Computed values

PdAu2Sn4 in R-3m; HSE06; lowest optical phonon at the zone centre (negative if imaginary): 16.89 cm⁻¹
TiV2Si2C5 in P3m1; PBEsol; volume: 11.1 Å³ per atom
ThSe2Cl2 in C2/m; rVV10; formation energy: -1.72 eV per atom
CGe3Si8 in P3m1, no. 156; PBEsol; density of states within about 0.4 eV of the Fermi level: 0.090 states/eV per atom; shear modulus (Hill average): 56.41 GPa; Young's modulus (Hill average): 140.6 GPa; elastic constant C11: 163.6 GPa; elastic constant C12: 58.91 GPa; elastic constant C13: 45.01 GPa
ordered Hg0.4Zn0.6S0.4Te0.6 in R3m, no. 160, shear strain of +4.5% between the [1-100] and [11-20] directions; PBEsol; calculated band gap: 0.00 eV
YHf2Al6 in P6/mmm, no. 191; PBEsol; formation energy: -0.39 eV per atom
SnSSe in P21/m; evGW@r²SCAN; calculated band gap: 1.84 eV; vs expt.: SnSSe (alloy, P-3m1): band gap 1.59 eV (nanostructure, diffuse reflectance)
NbRu7 in Fmm2, no. 42; WC; calculated band gap: 0.00 eV